Computed values

Q: What does HSE06 give for the (1 0 0) facet of NbRh2Zn in I4/mmm (4.0 Å film)?
A: The work function is 4.58 eV.

Task: estimate the HISS result for the (1 0 0) facet of K2NaCdF6 in I4/m (9.0 Å film).
Answer: calculated band gap 0.00 eV

Task: estimate the HSE06+D3(BJ) result for a neutral vacancy on the S sublattice (V_S) (next to 3 Hf) in HfSnS2Te2 in P3m1 (24-atom cell, from the pure elements) (remark: doubtful: it includes the strain energy of another functional's geometry).
Answer: defect formation energy 5.12 eV

Q: What does PBEsol give for the (1 1 0) facet of SrCaAuAl in Amm2 (6.2 Å film)?
A: The surface energy is 0.69 J/m2.

Task: estimate the HSE06 result for the (11-20) facet of Hg2Zn3SeTe4 in R3m (4.4 Å film).
Answer: electron affinity 3.29 eV

Q: What does MS0 give for a neutral Co-on-Rh antisite (Co_Rh) (site 2 of 2) in Rh2CoAl4 in P4/mmm (28-atom cell, from the pure elements) (remark: doubtful: it includes the strain energy of another functional's geometry)?
A: The defect formation energy is 1.28 eV.

Q: What does BEEF-vdW give for Se incorporated on the I sublattice (Se_I) in MgH4O2I2 in C2/m (1 in 6)?
A: The net spin moment of the cell is 1 μB and the largest spin moment on one atom is 0.518 μB.

Q: What does HSE06 give for Mn substituting for Li (site 2 of 2) in Cs2Li3GaO4 in Ibam (1 in 12)?
A: The calculated gap between filled and empty levels is 0.203 eV, the net spin moment of the cell is 4 μB and the largest spin moment on one atom is 4.097 μB.

Task: estimate the LAK result for a neutral Pb-on-Pd antisite (Pb_Pd) in TiPdPb in F-43m (24-atom cell) (remark: doubtful: the moment doesn't fit the electron count, so bands are partly filled on this k-mesh).
Answer: net spin moment of the cell 0.690 μB and largest spin moment on one atom 0.147 μB

Q: What does PBEsol give for Si incorporated on the P sublattice (Si_P) (next to 2 Ga and 2 In) in In2GaAlP4 in Amm2 (1 in 24)?
A: The substitution energy is 1.72 eV.

Q: What does r2SCAN give for As substituting for S (site 1 of 5) in Cd5ZnS5Se in Cm (6.67% As)?
A: The lattice constant a is 15.38 Å, the lattice constant b is 4.101 Å, the lattice constant c is 9.890 Å, the mean distance from the doped site to its 4 nearest neighbours is 2.553 Å and the change in volume per atom is 0.691 %.

Task: estimate the HSE06 result for AuCoS2 in P2/c.
Answer: calculated widest gap near the Fermi level 0.768 eV and calculated gap between filled and empty levels 0.768 eV

Task: estimate the r2SCAN+rVV10 result for CuCoGaO4 in Imma (remark: not the ground state).
Answer: density of states within about 0.4 eV of the Fermi level 0.296 states/eV per atom, spin polarisation near the Fermi level -84.99 % and largest spin moment on one atom 2.744 μB

Task: estimate the LDA result for Ti5Cr3N8 in P4mm.
Answer: density of states within about 0.4 eV of the Fermi level 0.579 states/eV per atom, spin polarisation near the Fermi level 21.04 % and largest spin moment on one atom 1.926 μB

Task: estimate the PET-OMat-S (machine-learned potential) result for Si incorporated on the Ga sublattice (Si_Ga) (site 3 of 4) in InGa4P4As in Cm (1 in 12).
Answer: substitution energy 0.81 eV

Q: What does r2SCAN+D3(BJ) give for NbVMo2Se6Te2 in Imm2?
A: The mean distance from V to its 6 nearest neighbours is 2.530 Å.

Task: estimate the HSE12s result for the (11-20) surface of SrGeTeO6 in P312 (5.1 Å film).
Answer: electron affinity 3.17 eV

Task: estimate the LAK result for the (1 1 0) facet of Li2CaI4 in C2/m (17.3 Å film).
Answer: ionization energy 6.74 eV

Q: What does HSEsol give for Zn substituting for Au (4-fold site) in FrAuCl3 in I4/mmm (1 in 8)?
A: The calculated widest gap near the Fermi level is 1.536 eV, the calculated gap between filled and empty levels is 0.000 eV and the largest spin moment on one atom is 0.201 μB.

Task: estimate the r2SCAN result for the (1 1 0) facet of Hf3Ni2Si4 in C2/m (10.7 Å film).
Answer: surface energy 1.97 J/m2

Q: What does EAM (force field) give for TaAgPdCu in P4/nmm (remark: doubtful: it relaxed to a cell whose proportions differ from the given one's by over 8%)?
A: The energy of mixing from TaAg2Cu and TaPd2Cu in the P4/mmm structure is 16.61 meV/atom.

Q: What does r2SCAN+D3(BJ) give for the (1 1 0) facet of caesium hexachlororuthenate(IV) (Cs2RuCl6) in Fm-3m (3.6 Å film)?
A: The ionization energy is 5.80 eV.

Q: What does optB88-vdW give for a neutral vacancy on the S sublattice (V_S) (site 9 of 9) in a sheet of HfSn4S9Se (30-atom cell)?
A: The electron affinity is 5.43 eV.

Task: estimate the LDA result for a neutral In-on-P antisite (In_P) (site 4 of 4) in In7P4As2Sb in Cm (42-atom cell).
Answer: largest spin moment on one atom 0.000 μB

Q: What does EAM (force field) give for the (11-20) surface of CoCu5Al in R3m (5.1 Å film)?
A: The surface energy is 1.69 J/m2.

Task: estimate the PBEsol result for Na2TlPO4 in I-42m.
Answer: volume 14.4 Å³/atom

Task: estimate the PBEsol+SOC result for the (1 1 0) facet of Nb2CrMn in Fm-3m (10.8 Å film).
Answer: density of states within about 0.2 eV of the Fermi level 0.896 states/eV per atom, largest spin moment on one atom 2.245 μB and largest orbital moment on one atom, in size 0.021 μB

Task: estimate the PET-OMat-S+D3(BJ) (machine-learned potential) result for Ge substituting for Mg in zinc-blende MgSe in F-43m (1 in 27).
Answer: substitution energy 2.77 eV

Task: estimate the HISS result for the (0 1 0) facet of SnZrS3 in Pnma (5.5 Å film).
Answer: calculated band gap 2.72 eV
As measured, bulk SnZrS3 (Pnma) has a band gap of 1.21 eV (powder, optical measurement).

Q: What does HSE06 give for a neutral Ti-on-Al antisite (Ti_Al) (5-fold site) in Ti2CoCu3Al2 in Pm (32-atom cell)?
A: The density of states within about 0.4 eV of the Fermi level is 0.454 states/eV per atom.

Task: estimate the PET-OMat-S (machine-learned potential) result for the (110) surface of Pt4Pd5Zn4 in I4/m (6.8 Å film).
Answer: surface energy 1.55 J/m2

Q: What does HSE06 give for the (010) surface of V5Si in Cmmm (12.2 Å film)?
A: The density of states within about 0.2 eV of the Fermi level is 0.593 states/eV per atom.